We ran HSE06+BSE on BaHfSb₂O₈ (space group C2/m, #12) ((001) biaxial strain, ε = +1.5%) and found that its binding energy Eb of the lowest-energy direct exciton is 1.317 eV, its lowest bright exciton energy is 2.986 eV and its RI at 589 nm (incl. excitons) is 1.918.
We ran SG4 on Zr₂IrPt₃Si₄ (space group P-4m2, #115) and found that its cell volume per atom is 15.7 A^3/atom.
When Cu₅Au₅Sn₂ (space group P2, #3) is calculated with HSE06, the cell volume per atom is 16.1 A^3/atom.
When Sn₃Ge₂ (space group Imm2, #44) is calculated with GFN1-xTB (tight binding), the cell volume per atom is 28.9 A^3/atom.
When FeIr₂Al₄ (space group P4₂/mmc, #131) is calculated with BLYP, the density of states within about 0.4 eV of the Fermi energy is 0.339 states/eV per atom.
We ran DD-RSH-CAM on C₅H₆N₂O₄ (space group P-1, #2) ((010) biaxial strain, ε = +3%) and found that its calculated min. direct gap is 7.782 eV.
We ran PBEsol on CrRuFe2 (space group P4/mmm) (remark: doubtful) and found that its density of states within about 0.2 eV of the Fermi energy is 1.141 states/eV per atom, its mean magnitude of the group velocity on the Fermi surface is 3.434 10⁵ m/s, its near-EF spin polarization is -32.91 % and its maximum local spin moment is 1.300 μ_B.
We ran PBEsol on Pb₃Sn₂Se₅ (space group I4/mmm, #139) and found that its cell volume per atom is 27.6 A^3/atom.
When MgY₃Rh₃Zn₂ (space group Amm2, #38) is calculated with PET-MAD-S 1.6 (machine-learned potential), the formation energy is -0.73 eV per atom.
When Hg₂MgTe₃ (space group I4/mmm, #139) is calculated with MACE-MPA-0 (machine-learned potential), the formation energy is -0.29 eV per atom.
We ran r2SCAN+rVV10 on NbSn2S5Se (space group P3m1) (-2.25% uniaxial strain along [11-20], other dimensions held) and found that its average nearest-neighbour interatomic distance is 2.535 Å, its minimum first-shell distance around S is 2.495 Å and its d_max from S to its first coordination shell is 2.559 Å.
We ran rVV10 on IrSnSe₄ (space group P2/m, #10) and found that its formation energy is -0.32 eV per atom.
We ran MACE-MPA-0 (machine-learned potential) on Cr₂Ir₃Zn (space group P4/mmm, #123) and found that its min. optical phonon freq. at Γ (imag. as negative) is 69.67 cm⁻¹.
We ran PET-MAD-S 1.6 (machine-learned potential) on CsIF (space group I4/mmm) and found that its compression modulus is 18 GPa.
When γ-gallium(II) selenide (+2.4% uniaxial deformation along [1-100]) is calculated with HSE06+D3, the calculated min. direct gap is 1.641 eV, the elastic strain energy is 3.725 meV/atom and the σ_uniaxial (tensile > 0) is 2.115 GPa. Experimentally, unstrained GaSe (R3m) has a band gap of 2.1 eV (Photoluminescence).
We ran rSCAN on Cr₃S₄ (space group R-3, #148) and found that its density of states within about 0.4 eV of the Fermi energy is 0.646 states/eV per atom.
When Ga₃AlN₄ (space group Cm, #8) is calculated with SevenNet-0+D3(BJ) (machine-learned potential), the formation energy is -0.85 eV per atom.
When ScS (scandium monosulfide) (space group P6₃/mmc, #194) is calculated with rev-vdW-DF2, the calculated energy gap is 0.00 eV. When ScS (Fm-3m) is measured, the band gap is 0 eV (metallic, no gap).
When Rb₂Zn₃Cd₅P₂As₄ (space group Fmm2, #42) is calculated with SevenNet-0 (machine-learned potential), the min. optical phonon freq. at Γ (imag. as negative) is -73.45 cm⁻¹.
We ran vdW-DF2 on LaPt4CuGa2 (space group R-3m) and found that its formation energy is -0.69 eV per atom.
We ran DD-r2SCANH+SOC on cubic hafnium(IV) nitride (space group I-43d, #220) (+3% biaxial strain in (110), no Poisson relaxation) and found that its calculated energy gap is 1.95 eV. When unstrained Hf3N4 (cubic (c-Hf3N4), I-43d) is measured, the band gap is 1.8 eV.
We ran r²SCAN on MoBr₄ (molybdenum tetrabromide) (space group C2/m, #12) and found that its net magnetization is 0.20 μB per atom.
We ran PBEsol on Li₂NbVSe₄ (space group P-6m2, #187) and found that its unit cell dimension a is 3.426 Å, its unit-cell parameter c is 13.40 Å, its volumetric mass density is 5.774 g/cc and its average nearest-neighbour interatomic distance is 2.566 Å.
When LiRhSi2 (space group P21/m) is calculated with HSE06, the density of states within about 0.2 eV of the Fermi energy is 0.192 states/eV per atom.